crystal; space group; system; theory; result; observed
ε-Cu3Sn; Pmmn; -; r²SCAN; K_0 125 GPa; bulk modulus 113.8 GPa (ultrasonic pulse-echo)
KSrTiOsO₆; #216; -; r2SCAN+U; magnetic moment per atom 0.00 μB/atom; -
CoPd₅Ge₃; #38; -; r²SCAN; "shear modulus 44 GPa; elastic modulus (E) 121 GPa"; -
NaSr₃Nb₆W₃Te₃O₃₆; #164; -; r²SCAN; "shear modulus 82 GPa; elastic modulus (E) 185 GPa"; -
NiScSbO₅; #9; -; r2SCAN+U; average volume per atom 11.6 Å^3/atom; -
Rb₂K₂ZrPo₄; #129; -; r²SCAN; average volume per atom 41.6 Å^3/atom; -
P₂O₂Te; #64; -; r2SCAN+rVV10; "ρ_calc 3.77 g cm⁻³; energy relative to competing phases 202 meV/atom; atomisation energy per atom 4.07 eV per atom; electronic density of states at the Fermi level N(E_F) 0.03 per eV per atom"; -
LaAgSb₂O₅; #89; -; r2SCAN+rVV10; "ρ_calc 5.85 g cm⁻³; energy relative to competing phases 210 meV/atom; atomisation energy per atom 4.86 eV per atom"; -
B₂O₂S; #155; -; derived from diffusion Monte Carlo on cohesion (with LDA's fixed nodes) and from the RPA on formation and cohesion (on r2SCAN's orbitals); cohesive energy missed by the RPA 0.38 eV per atom; -
CuGe₃; #164; -; r²SCAN; average volume per atom 20.0 Å^3/atom; -
cubic Ni₃B₇O₁₃Br; -; -; r²SCAN; average volume per atom 9.0 Å^3/atom; Ni3B7O13Br (Pca21): volume 9.10 Å³/atom (diffraction)
CoWO₃(SeO₄); #31; -; r2SCAN+U+rVV10; E_f -1.45 eV per atom; -
BaVAg₆; #129; -; r²SCAN; E_f -0.06 eV per atom; -
PdHg₄; #229; -; r2SCAN+rVV10; "ρ_calc 12.49 g cm⁻³; atomisation energy per atom 1.60 eV per atom; electronic density of states at the Fermi level N(E_F) 0.235 per eV per atom"; -
HgNiTi2O6; R-3; start: HSE06; spin-polarised G₀W₀@HSE06 (with r2SCAN+U's spin-orbit coupling added); "G0W0(HSE06) quasiparticle gap including SOC 3.92 eV; energy separation between spin-up and spin-down conduction band minima from one-shot GW on HSE06 with spin-orbit interaction 0.00 eV; energy of the lowest unoccupied d state above the CBM (G0W0 on HSE06, with SOC) 0.26 eV"; -
Zn₂Ti₃O₈; #143; -; r²SCAN; magnetic moment per atom 0.00 μB/atom; -